First-principles data

Within r2SCAN, tetragonal SnZnNa₂Se₄ (I4̄2m) (under 4 GPa pressure) is found to have a mh* (harmonic average over directions) of 0.577 mₑ. Within rigid-ion Morse (force field), triclinic ZrCaSiGeO₇ (P1) (-2.4% (001) biaxial strain, out-of-plane dimension fixed) is found to have an elastic strain energy of 17.53 meV per atom and a mean in-plane stress σ∥ (positive = tensile) of -9.428 GPa. cubic perovskite SrFeO3 (Pm-3m) (spins up-up-down) was studied in HSE12s, where its magnetization M equals 0.27 μ_B/atom. Experiment gives SrFeO3 (Pm-3m) a saturation moment per atom of 0.7 μB (in a saturating field, 4 K, pulsed-field magnetization along [111]). Within r2SCAN-L, trigonal Ru₇Ti₅ (P3̄m1) is found to have a density of states N(E) averaged over approximately EF ± 0.4 eV of 1.106 states/eV per atom.